Simulation summary

hybrid DFT (HSE06) predicts that a Sn atom occupying a Bi lattice site in Y6CuBi2 (space group P31m) (1 out of 6) has a density of states N(E) averaged over approximately EF ± 0.4 eV of 0.578 states/eV per atom, a spin polarization ratio near the Fermi energy of 11.56 %, a total magnetization of the cell of 15.78 Bohr magnetons and a max. atomic spin moment ms of 0.523 Bohr magnetons.
PBE0-1/3 predicts that zinc silicate-II has a calculated largest spacing between adjacent energy levels near the Fermi level of 6.382 eV and a calculated electronic gap between occupied and empty levels of 6.382 eV. In the lab, Zn2SiO4 (willemite, R-3) shows a band gap of 5.4 eV.
hybrid DFT (HSE06) predicts that Pt4GaSn(101) (space group P4/mmm) (slab thickness = 13.7 Å) (remark: doubtful) has a density of states N(E) averaged over approximately EF ± 0.2 eV of 0.347 states/eV per atom.
vdW-DF3-opt2 gives TaMo2Si6 (space group C222) a density of states N(E) averaged over approximately EF ± 0.4 eV of 0.271 states/eV per atom.
hybrid DFT (HSE06) predicts that a neutral Cu interstitial defect in Cs2AgAs (space group Cmcm) (32 atoms/cell) has a calculated largest spacing between adjacent energy levels near the Fermi level of 0.740 eV and a calculated electronic gap between occupied and empty levels of 0.000 eV.
PET-MAD-S 1.6 (machine-learned potential) predicts that the (101) surface of La3V2N6 (space group I4/mmm) (7.6 Å film) has a γ_surf of 1.23 J/m2.
DFT (r2SCAN) gives Au3InAl (space group P2_1/m) a cell length a of 5.438 Å, a b of 4.320 Å, a cell parameter along the c axis of 8.085 Å, a density of 12.81 g cm⁻³, a ⟨dNN⟩ of 2.675 Å and a β (conventional cell) of 91.51 °.
hybrid DFT (HSE06) gives neutral Se on the Te site (site 1 of 3) in ordered Mg0.25Cd0.75Se0.25Te0.75 (space group R3m) (32 atoms/cell) a calculated largest spacing between adjacent energy levels near the Fermi level of 1.536 eV and a calculated electronic gap between occupied and empty levels of 1.536 eV.
HSE06+D3(BJ) gives a Si atom occupying a Ga lattice site in ordered Ga0.5Al0.5Te (space group P-6m2) (1 out of 8) a calculated largest spacing between adjacent energy levels near the Fermi level of 0.747 eV and a calculated electronic gap between occupied and empty levels of 0.000 eV.
r2SCAN+rVV10 gives neutral Se on the Te site in TaWSe3Te (space group Imm2) (pure-element reservoirs, 24-atom supercell) a ΔEf of -0.73 eV.
DFT (r2SCAN) predicts that the (010) surface of TlHgCl3 (space group Pnma) (4.3 Å film) (remark: doubtful: it includes the strain energy of another functional's geometry) has a γ_surf of 0.14 J/m2.
r2SCAN+D3(BJ) predicts that Si substituting for Al (site 5 of 7) in GaAl7P7As (space group Cm) (7.14% Si) has a calculated largest spacing between adjacent energy levels near the Fermi level of 1.606 eV and a calculated electronic gap between occupied and empty levels of 0.000 eV.
TASK gives CaBe2N2(100) (space group I4/mcm) (slab thickness = 8.3 Å) a conduction band minimum below the vacuum level of 1.41 eV.
r2SCAN+rVV10 gives MoRu4Ni3 (space group Pmm2) a density of states N(E) averaged over approximately EF ± 0.4 eV of 1.103 states/eV per atom.
DFT-PBEsol predicts that a Ge atom occupying a Sn lattice site in Zr3SnN (space group Cmcm) (1 out of 6) has a density of states N(E) averaged over approximately EF ± 0.4 eV of 0.491 states/eV per atom.
r2SCAN+D3(BJ)-ATM predicts that a sheet of Ta2Te3 (space group C2/m) (1 layer) has a WF of 4.74 eV.
MS-PBEl predicts that Nb substituting for Pt (site 1 of 2) in SnPt3Se8 (space group P-3m1) (1 in 9) has a density of states N(E) averaged over approximately EF ± 0.4 eV of 0.175 states/eV per atom.
DFT (r2SCAN) predicts that a neutral vacancy on the Ag sublattice in TaAgS2 (space group P6_3/mmc) (pure-element reservoirs, 32-atom supercell) has a ΔEf of -0.01 eV.
hybrid DFT (HSE06) gives a Sb atom occupying a Sn lattice site in Ag4Sn2Se5 (space group C2/m) (1 out of 6) a density of states N(E) averaged over approximately EF ± 0.4 eV of 0.363 states/eV per atom.
PET-MAD-S 1.6 (machine-learned potential) predicts that zinc germanium nitride (ZnGeN2) (space group R3m) has a volume per atom of 11.5 Å^3/atom. As measured, ZnGeN2 (Pna21) has a volume of 11.40 Å³/atom (diffraction).
HSE03 predicts that a neutral Ta vacancy in ZrTaC2 (space group R-3m) (32-atom cell) has a density of states N(E) averaged over approximately EF ± 0.4 eV of 0.177 states/eV per atom.
DD-RSH-CAM gives zircon lutetium orthovanadate a calculated largest spacing between adjacent energy levels near the Fermi level of 6.073 eV and a calculated electronic gap between occupied and empty levels of 6.073 eV. Measurements on it find a band gap of 3.76 eV (optical absorption).
WC gives a neutral K-on-Cs antisite in Cs2KIrH6 (space group Fm-3m) (40-atom cell, from the pure elements) (remark: doubtful: it includes the strain energy of another functional's geometry) a ΔEf of 0.08 eV.
PBEsol+SOC predicts that Fe4Pt2Pd3(100) (space group C2/m) (slab thickness = 8.0 Å) has a net magnetic moment μ of 1.57 μB/atom.
DFT-PBEsol predicts that a (10-10)-oriented film of Ta2Co3Sn (≈13-Å-thick layer with the outermost Co substituted by Ir, indices in the ordered crystal's lattice basis) has a calculated energy band gap of 0.00 eV.
MS0 gives Ba2SrInGaSn2 (space group P1) a density of states N(E) averaged over approximately EF ± 0.4 eV of 0.364 states/eV per atom.
DFT-PBEsol gives Ag2Al3 (space group P-3m1) a density of states N(E) averaged over approximately EF ± 0.4 eV of 0.318 states/eV per atom.
HSE12s gives a neutral vacancy on the In sublattice (next to 2 N) in In2Ga2N3As (space group Cm) (32 atoms/cell) a density of states N(E) averaged over approximately EF ± 0.4 eV of 0.030 states/eV per atom.
PET-OMAD-S (machine-learned potential) predicts that Hf2ZrNbN4 (space group I-4m2) has a volume per atom of 11.3 Å^3/atom.
DFT (r2SCAN) gives a Ge atom occupying a Si lattice site (10-fold site) in Co2AuSi4 (space group R-3m) (1 out of 16) a cell length a of 3.685 Å, a cell parameter along the c axis of 24.78 Å, a mean distance between the dopant and its 10 nearest neighbours of 2.535 Å and a lattice volume change on a per-atom basis of 0.770 %.
MS-PBEl gives TaNbCrRu(110) (space group P4mm) (slab thickness = 10.9 Å) (remark: doubtful: the cells may be in different spin or electronic states, so their differences needn't come from the stated change) a density of states N(E) averaged over approximately EF ± 0.2 eV of 0.839 states/eV per atom.
DFT-PBEsol predicts that Pd2NiSb6 (space group P-31m) has a C33 of 109.5 GPa, a C44 of 66.99 GPa, a VRH Poisson's ratio of 0.313, a vL (polycrystal) of 4.232 km/s, a polycrystalline transverse sound velocity of 2.208 km/s and a Debye temperature from elastic constants of 260.0 K.